1. SrCa<sub>5</sub>O<sub>6</sub> (space group C2/m): hybrid DFT (HSE06) theoretical smallest direct gap 5.48 eV
2. Al<sub>2</sub>O<sub>3</sub> (space group Cmc2<sub>1</sub>): DFT (r2SCAN) shear modulus G 48 GPa, modulus of elasticity 123 GPa; vs experiment: Al2O3 (corundum, R-3c): shear modulus = 163.2 GPa (298 K, isotropic average); Al2O3 (rhombohedral, R-3c): Young's modulus = 400 GPa (ceramic, 293 K)
3. Bi<sub>2</sub>CuFeO<sub>6</sub> (space group R3): r2SCAN+U largest atom-resolved magnetic moment 3.77 μB, volume magnetization μ<sub>0M</sub> 0.29 T, FM stabilisation energy against the most favourable competing order -198 meV per magnetic atom
4. defect chalcopyrite MgGa<sub>2</sub>Se<sub>4</sub>, (102) surface plane: r2SCAN+rVV10 surface formation energy 0.7 J/m2
5. CaZnSi<sub>2</sub>O<sub>6</sub> clinopyroxene: DD-RSH-CAM with spin-orbit coupling theoretical energy band gap 8.3 eV
6. ZrMn<sub>4</sub>Ni<sub>15</sub> (space group P4/mmm): DFT (r2SCAN) enthalpy of formation -0.2 eV per atom
7. Y<sub>3</sub>Cu<sub>4</sub>Ge<sub>4</sub> (space group Immm), element: Y: r2SCAN, harmonic 1D u<sub>rms</sub>(Y) at 298 K (r2SCAN) 0.073 angstrom
8. Ac2PuO6 (space group P-3m1): DFT (r2SCAN) incompressibility 139 GPa
9. SrMnO2 (space group P2/c): DFT (r2SCAN) V/N 15 Å3/atom
10. Y<sub>4</sub>Mg<sub>3</sub>Tl (space group R-3m): DFT (r2SCAN) incompressibility 49 GPa
11. Sr<sub>4</sub>CoSbO<sub>8</sub> (space group Cmmm), spin-restricted: DFT (r2SCAN) enthalpy of formation -2.5 eV per atom
12. W<sub>2</sub>B (space group I4/mcm): DFT (r2SCAN) shear modulus G 171 GPa, modulus of elasticity 442 GPa
13. HfVTc (space group Imma), (112) surface: DFT (r2SCAN) surface formation energy 2.9 J/m2
14. inverse trirutile Cr<sub>2</sub>WO<sub>6</sub> (space group P4<sub>2</sub>/mnm): r2SCAN+U stabilisation energy of spiral magnetic order with respect to the lowest-energy collinear order 0.0 meV per magnetic atom, fraction of the spin-twist energy cost canceled by competing exchange interactions 15 %, departure from collinearity between the closest mutually rotated neighbouring moments in the spiral 0.00 °, turn angle per unit length of the magnetic spiral 0 ° per nm
15. Li<sub>2</sub>CN<sub>2</sub> (space group I4/mmm): DFT (r2SCAN) V/N 12 Å3/atom; vs experiment: volume = 11.78 Å³/atom (diffraction)
16. La6MoO12 (space group R-3): DFT (r2SCAN) theoretical smallest direct gap 2.79 eV
17. BaGdZn<sub>2</sub>Ge<sub>2</sub> (space group P6<sub>3</sub>/mmc): DFT (r2SCAN) crystallographic density D<sub>x</sub> 6.57 g/cm³, formation energy ΔE<sub>cp</sub> relative to the most competing phases 8 meV/atom, cohesive energy 3.45 eV per atom, density of states at the Fermi energy 0.24 per eV per atom
18. POBr<sub>2</sub>F (space group P2<sub>1</sub>/c): HSE06+D3 theoretical smallest direct gap 5.65 eV, crystallographic density D<sub>x</sub> 3.14 g/cm³, formation energy ΔE<sub>cp</sub> relative to the most competing phases 21 meV/atom
19. MnPd6Zn5 (space group Cmmm): DFT (r2SCAN) theoretical energy band gap 0.0 eV
20. KCuHfS3 (space group Cmcm), gap: HSE06, wavelength: 589, thickness: 500: DFT (r2SCAN) theoretical Kane energy at the minimum direct band gap 0.13 eV
21. β-Ge<sub>3</sub>N<sub>4</sub>: DFT (r2SCAN) V/N 12 Å3/atom
22. Pr<sub>2</sub>Sm<sub>3</sub>Sn<sub>4</sub> (space group P2<sub>1</sub>/c), (11-3) surface plane: DFT (r2SCAN) surface formation energy 1.0 J/m2
23. V<sub>7</sub>W<sub>2</sub>Mo<sub>2</sub> (space group C2/m), (001) surface plane: DFT (r2SCAN) surface formation energy 3.0 J/m2
24. Na<sub>2</sub>PtSe<sub>2</sub> (space group Cmc2<sub>1</sub>), (023) surface plane: r2SCAN+rVV10 (remark: may be polar) surface formation energy 0.7 J/m2